Calculations on LiAlTe2 (lithium aluminum ditelluride) in I-42d, no. 122 with r²SCAN+rVV10 yield a net magnetization of 0.0 μ_B/atom.
With r²SCAN, with faces that a learned potential relaxed and DFT didn't, we obtain for TmBiS3 in R-3, no. 148 a nanoparticle formation energy ΔE_f at a size of 5 nm, using slab models relaxed only with a machine-learned interatomic potential of -1.268 eV atom⁻¹.
Calculations on Ca2H3Br in P-3m1, no. 164 (face: (0 0 1)) with r²SCAN, with faces that a learned potential relaxed and DFT didn't yield a nanoparticle formation energy ΔE_f at a size of 5 nm, using slab models relaxed only with a machine-learned interatomic potential of -1.026 eV atom⁻¹.
Calculations on WSe2 with 5% WS2, doped with 10^20.61 cm⁻³ Ta, grown at 1100 °C with anion share 0.8 with VASP (PBEsol) (remark: an upper limit) yield a compensating charge density (log10 of the value in cm⁻³) of 12.
Calculations on model 077146 of the silicon (001) surface with an extra 1 Sb, 1 Si and 3 H with our DFT code (PBEsol) yield an E − E_initial of -1.36 eV.
Calculations on Li-doped MgTe (10^17.65 cm⁻³) grown at 680 °C with an anion share of 1 with VASP (PBEsol) (remark: in holes, at the solubility limit) yield a log10 doping limit (cm⁻³) of 17.01.
Calculations on GaP, doped with 10^19.8 cm⁻³ Be and 10^19.7 cm⁻³ Te, grown at 1000 °C with anion share 0.35 with HSE (33% exact exchange) defect and phase energies in mass action yield a log10 of the solid solubility limit in atoms/cm³ of 19.96 and a supersaturation Δμ of -0.0882 eV.
Calculations on a TlScTe2(0001) slab in R-3m, no. 166 with r²SCAN+rVV10 yield a VBM depth below vacuum of 3.6 eV.
Calculations on a K4Au7Ge2(0001) slab in R-3m, no. 166 with PBE yield a work function φ of 2.7 eV.
Calculations on Na3AsOS3 in R3m, no. 160 with r2SCAN yield an E_form of -1.2 eV atom⁻¹.
Calculations on Sc3IrGa3Ge2 in Pm with r2SCAN yield a mass density of 7.26 g/cm^3, a ΔE vs. competing phases of 65 meV per atom, a cohesive energy per atom of 4.73 eV atom⁻¹ and a D(E_F) of 0.27 per eV per atom.
Calculations on a B2 YIn(210) slab in Pm-3m, no. 221 with r2SCAN yield a surface energy per unit area of 1.1 J m⁻².
With our DFT code (PBE, 216 sites), we obtain for the negatively charged NV center in diamond with a cap germanium atom and a side silicon atom at a strain of (−0.5, +2, 0)% a D value of 2155 MHz and a carbon-13 dipolar hyperfine constant b at the C1 site of 23.0 MHz.
Experiment gives SnF4 (I4/mmm) a formation enthalpy of -2.463 eV/atom (298.15 K). Calculations on SnF4 (tin tetrafluoride) in I4/mmm, no. 139 with optB86b-vdW yield an E_form of -2.5 eV atom⁻¹.
With r2SCAN, we obtain for Pt5Ga in P63/mcm an E_form of -0.2 eV atom⁻¹.
With r2SCAN, we obtain for YAlF6 in R-3m, no. 166 an atomic volume of 10 A^3/atom.
In the lab, BAs (cubic (zinc blende), F-43m) shows a band gap of 1.82 eV (single crystal, 300 K, UV-visible absorption). With HSE06, we obtain for BAs (boron monoarsenide) in R3m, no. 160 a calculated E_gap of 1.9 eV.
With HSE06, we obtain for Ba4O3I2 in C222 a calculated E_gap of 3.2 eV.
Calculations on the (01-12) surface of α-AgGaO2 in R-3m with r²SCAN+rVV10 yield a surface energy per unit area of 1.0 J m⁻².
With r²SCAN+rVV10, we obtain for the (110) surface of YReB2 in Pnma a surface energy per unit area of 2.7 J m⁻².
Calculations on HfNF in P21/c, no. 14 with r2SCAN yield an E_form of -2.8 eV atom⁻¹.
Measurements on NbON (P21/c) find a volume of 10.65 Å³/atom (diffraction). Calculations on NbON (niobium(V) oxynitride) in P4/nmm, no. 129 with r²SCAN+D4 yield an atomic volume of 12 A^3/atom.
When Ni3Si (Pm-3m) is measured, the density is 7.9 g/cm³ (cubic). Calculations on L12 trinickel silicide with r2SCAN yield a mass density of 8.15 g/cm^3, a ΔE vs. competing phases of -19 meV per atom, a cohesive energy per atom of 5.09 eV atom⁻¹ and a D(E_F) of 0.51 per eV per atom.
Calculations on Ge: germanium with 2 C added and 3 Ge removed, structure e48753 with our DFT code (PBEsol) yield an E − E_initial of -0.03 eV.
Calculations on NbOI2 (niobium oxydiiodide) in C2, no. 5 with HSE06+D3 yield a net magnetization of 0.0 μ_B/atom.
With r2SCAN, we obtain for Cu2Zn2S3 in P-6m2, no. 187 an atomic volume of 19 A^3/atom.
Calculations on Y5AgSn3 in P63/mcm with r2SCAN yield a largest site-resolved magnetic moment of 0.23 Bohr magnetons, a magnetic polarization J of 0.08 T, an abs(P(E_F)) of 1 % and an E(lowest non-FM order) − E(FM) of 3 meV per magnetic atom.
Calculations on Li3HoCl6 in P321 with r²SCAN+rVV10 (remark: 4f levels left out) yield a calculated E_gap of 5.7 eV.
With PBE, we obtain for LaB6 (lanthanum hexaboride) in Pm-3m, no. 221 a net magnetization of 0.0 μ_B/atom.
Calculations on GaSb, doped with 10^20.54 cm⁻³ Be, grown at 700 °C with anion share 1 with HSE (33% exact exchange) defect energies in mass action yield a log10 of the hole concentration in cm⁻³ of 20.39 and a supersaturation Δμ of 0.197 eV.
With r2SCAN, we obtain for SbO(PO4) in C2/c, no. 15 a net magnetization of 0.0 μ_B/atom.
With PBE, we obtain for Ba2Pt in Pnnm, no. 58 a calculated E_gap of 0.0 eV.